First-principles data

CoNiGeSi (space group Pmc21) / MACE-MPA-0 (machine-learned potential) (remark: without LO-TO splitting) / highest optical phonon frequency at Γ 340 cm⁻¹
MoPBr (space group P6_3mc) / PET-MAD-S 1.6+D3(BJ) (machine-learned potential) (remark: without LO-TO splitting) / highest optical phonon frequency at Γ 389 cm⁻¹
CaMnZn2 (space group P4/nmm) / MACE-MPA-0 (machine-learned potential) (remark: doubtful: it relaxed to a cell whose proportions differ from the given one's by over 8%; without LO-TO splitting) / highest optical phonon frequency at Γ 211 cm⁻¹
Zn2PBr (space group R3m) / PBE+D3(BJ) (remark: without LO-TO splitting) / highest optical phonon frequency at Γ 356 cm⁻¹
CdHgZnTe3 (space group Imm2) / PET-MAD-S 1.6 (machine-learned potential) (remark: without LO-TO splitting) / highest optical phonon frequency at Γ 174 cm⁻¹
NaLiO4 (space group P2/m) / GGA-PBEsol (remark: without LO-TO splitting) / highest optical phonon frequency at Γ 1198 cm⁻¹
Hf4ZrS10 (space group C2/m) / PBE+D3(BJ) (remark: without LO-TO splitting) / highest optical phonon frequency at Γ 334 cm⁻¹
Zn3SeTe2 (space group P3m1) / PBEsol+D3 (remark: without LO-TO splitting) / highest optical phonon frequency at Γ 237 cm⁻¹
Fe6Co5Ni (space group Cmmm) / PET-OMat-S (machine-learned potential) (remark: without LO-TO splitting) / highest optical phonon frequency at Γ 274 cm⁻¹
Ca3S2Se (space group P-6m2) / GGA-PBEsol (remark: without LO-TO splitting) / highest optical phonon frequency at Γ 320 cm⁻¹
InCu3O2 (space group R-3m) / MACE-MPA-0 (machine-learned potential) (remark: without LO-TO splitting) / highest optical phonon frequency at Γ 610 cm⁻¹
perovskite MgGeO3 (space group Pnma) / rigid-ion Morse (force field) (remark: without LO-TO splitting) / highest optical phonon frequency at Γ 914 cm⁻¹; vs expt.: MgGeO3 (R-3): highest zone-centre phonon = 722 cm⁻¹ (powder, Raman and infrared spectroscopy)